Simulation summary

WAsI (P-6m2), at 4 GPa | LDA | density of states at the Fermi level 0.707 states/eV per atom
rubidium potassium telluride RbKTe₃ (Cmc2₁, no. 36) | GGA-PBEsol | hole mass (harmonic mean over directions) 0.477 m_e
Pt8Ge3Si (Pmm2) | MACE-MPA-0 (machine-learned potential) (remark: doubtful: it relaxed to a cell whose proportions differ from the given one's by over 8%) | volume 15.5 Å³/atom
L12 NbCo3 (Pm-3m) | SevenNet-0 (machine-learned potential) | lowest optical phonon at the zone centre (negative if imaginary) 119.0 cm⁻¹
intermetallic Cs₃Bi (Fm-3m, no. 225) | GGA-PBEsol | hole mass (harmonic mean over directions) 0.617 m_e
intermetallic Ti₂PtCu (P4/mmm, no. 123) | GGA-PBE (remark: doubtful) | mean Fermi velocity 2.491 10⁵ m/s
barium niobium manganese phosphide BaNbMnP₂ (I-4m2, no. 119) | optB88-vdW | density of states within about 0.2 eV of the Fermi level 0.530 states/eV per atom | spin polarisation near the Fermi level -25.89 % | largest spin moment on one atom 2.233 μB
white tin (Sn), biaxial ε∥ = +3%, (001) plane | CHGNet 0.3.0 (machine-learned potential) | energy relative to the unstrained cell 4.601 meV/atom | mean in-plane stress, positive in tension 0.729 GPa
CuSnO2 (P4mm), -3% uniaxial strain along [100] | PBE+D3(BJ) | density of states within about 0.2 eV of the Fermi level 0.408 states/eV per atom | mean Fermi velocity 3.510 10⁵ m/s | uniaxial stress, positive in tension -4.026 GPa
wurtzite GaP | GFN1-xTB (tight binding) | shear modulus (Hill average) 39.42 GPa | Young's modulus (Hill average) 99.38 GPa | energy relative to the zinc blende structure 7.75 meV/atom | Poisson's ratio (Hill average) 0.260 | Vickers hardness (empirical estimate) 5.953 GPa | longitudinal speed of sound in a polycrystal 5.726 km/s [observed: GaP (F-43m): shear modulus = 56 GPa (polycrystal, 298 K), Young's modulus = 142 GPa, Poisson's ratio = 0.31 (single crystal), longitudinal speed of sound = 6.32 km/s (298 K); GaP (zincblende, F-43m): Knoop hardness = 945 kgf/mm²]
titanium nickel arsenide TiNi₄As₂ (P4₂/mnm, no. 136), uniaxial [110] strain of +1.5% | GGA-PBE | density of states within about 0.4 eV of the Fermi level 0.878 states/eV per atom | energy relative to the unstrained cell 1.448 meV/atom | uniaxial stress, positive in tension 2.094 GPa
BO₄P (I222, no. 23) | PBE+D3(BJ) (remark: doubtful) | hole mass (harmonic mean over directions) 3.506 m_e
GaAlNSb (P-6m2) | GGA-PBE | mean Fermi velocity 2.962 10⁵ m/s
I₅Mg₄P (P-62m, no. 189) | GGA-PBE (remark: without LO-TO splitting) | highest zone-center phonon 374 cm-1
scandium gallium aluminum nitride ScGa₂Al₃N₆ (P3m1, no. 156) | GGA-PBEsol | density 4.251 g/cm³ | mean distance to the nearest neighbour 1.923 Å | lattice constant a 3.192 Å | lattice constant c 15.47 Å | mean distance from the Sc site to its 4 nearest neighbours 2.032 Å
Zr2RhAuSn2 (R3m) | GW (G0W0@PBE) | theoretical smallest direct gap 1.419 eV
c-O₂Zr | PBE0 | theoretical smallest direct gap 6.135 eV [observed: O2Zr (monoclinic, P21/c): smallest direct gap = 5.3 eV (electron energy loss spectroscopy)]
magnesium zinc oxide MgZnO₂ (P4/mmm, no. 123) | HSE06@PBE | theoretical smallest direct gap 4.557 eV [observed: MgZnO2 (alloy, P63mc): band gap = 4.5 eV (film)]
tantalum tungsten nitride TaW₂N₃ (P-3m1, no. 164), under 9 GPa pressure | GGA-PBE | volume 10.2 Å³/atom
CoPt3Cu2 (P3m1) | GGA-PBEsol | volume 13.3 Å³/atom
tantalum niobium carbide Ta₃Nb₂C₅ (C2/m, no. 12) | GGA-PBEsol | density of states within about 0.2 eV of the Fermi level 0.340 states/eV per atom
Sr2MgReO6 (Fm-3m), +2.25% shear strain between [001] and [110] | GGA-PBE | mean distance to the nearest neighbour 2.109 Å | shortest distance from Re to its first shell of neighbours 1.923 Å | longest distance from Re to its first shell of neighbours 1.924 Å
Co7Pd3 (P3m1), +1% uniaxial strain along [1-100], other dimensions held | PET-OMat-S (machine-learned potential) | energy relative to the unstrained cell 1.147 meV/atom | uniaxial stress, positive in tension 2.910 GPa
cesium mercury nickel fluoride Cs₄HgNi₃F₁₂ (R-3m, no. 166) | HSE03 | magnetic moment 0.30 μB/atom